Calculated properties

1. Sn2SiGe3 (P3m1), +0.75% (0001) biaxial strain: r2SCAN meta-GGA strain normal to the (0001) plane -0.218 %
2. RuCoNi (I4mm): r2SCAN meta-GGA density of states at the Fermi level 1.066 states/eV per atom, mean Fermi velocity 3.704 10⁵ m/s, spin polarisation near the Fermi level -4.44 %, largest spin moment on one atom 1.952 μB
3. B11 ZrAg, (100) in-plane biaxial strain of -1.5%, no out-of-plane cell relaxation: r2SCAN+rVV10 density of states within about 0.2 eV of the Fermi level 0.526 states/eV per atom, mean Fermi velocity 5.139 10⁵ m/s
4. CoC2N2S2, sheet: HSE06 hybrid DFT largest spin moment on one atom 0.840 μB
5. GeC2O6 (C222): DFT (PBE) volume 11 Å³/atom
6. platinum monosilicide (P63mc): DFT (PBE) (remark: doubtful: it includes the strain energy of another functional's geometry) energy relative to the Pnma structure 273.6 meV/atom
7. PbGe (F-43m): r2SCAN meta-GGA density of states within about 0.2 eV of the Fermi level 0.142 states/eV per atom, energy relative to the I-4m2 structure -113.2 meV/atom
8. Si2GeSn (R3m), uniaxial strain ε = +0.8% along [1-100]: DFT (PBEsol) (remark: without LO-TO splitting) highest zone-center phonon frequency 381 cm-1
9. Cd4S2SeTe (Pm): Stillinger-Weber (force field) bulk modulus 54 GPa
10. tantalum(IV) carbide (P63/mmc), starting from the wurtzite structure: SevenNet-0 (machine-learned potential) bulk modulus 238 GPa; vs expt.: TaC (Fm-3m): bulk modulus 330 GPa
11. TiS3 (P21/m), -1.5% biaxial strain in the (001) plane: GFN1-xTB (tight binding) hole mass (harmonic mean over directions) 1.408 m_e; vs expt.: unstrained TiS3 (P21/m): hole mass 0.37 m_e (along a, nano-ARPES)
12. Al8Te2Se3S3 (Cm): PET-OMat-S+D3(BJ) (machine-learned potential) lowest optical phonon at the zone centre (negative if imaginary) 22.55 cm⁻¹